24R-SiC / GFN1-xTB (tight binding) / calculated minimum direct band gap 2.821 eV; vs experiment: SiC (cubic, F-43m): smallest direct gap 6.0 eV (300 K)
GeF4 (I-43m) / HSE06+D3 / calculated minimum direct band gap 8.460 eV / median photon energy of the optical transitions 16.11 eV
BaYNaTe$_3$ (Cmcm), at the lattice parameters of BaYAgTe$_3$ / hybrid DFT (HSE06) / calculated minimum direct band gap 1.659 eV
Mg$_2$SnSe$_4$ (Fd$\bar{3}$m) / hybrid DFT (HSE06) / calculated minimum direct band gap 0.499 eV
Ba$_2$Si$_3$O$_8$ (P2$_1$) / GW (G0W0@PBEsol) / calculated minimum direct band gap 6.726 eV
Cs$_3$MoO$_3$H$_3$ (R3) / AM05 / calculated minimum direct band gap 2.887 eV
GeAs$_2$ (Pbam) / AK13 / calculated minimum direct band gap 1.218 eV; vs experiment: band gap 1.06 eV
C$_5$H$_5$Cl$_3$Zr (P2$_1$/m), P = 1.5 GPa / r2SCANh / calculated minimum direct band gap 4.483 eV
In2B2N3As (Imm2) / DFT (r2SCAN) (remark: doubtful: the gap is so narrow that the bands may be crossed or inverted) / calculated minimum direct band gap 0.145 eV
BaCa$_3$Mg$_4$Bi$_4$H$_4$ (I4mm) / r2SCAN50 / calculated minimum direct band gap 2.342 eV
YAu$_3$O$_6$ (C2/m) / hybrid DFT (HSE06) / calculated minimum direct band gap 2.634 eV
Ti$_3$SSe$_5$ (Cm), at the lattice parameters of Sn$_3$SSe$_5$ / HSE06+D3(BJ) / calculated minimum direct band gap 0.879 eV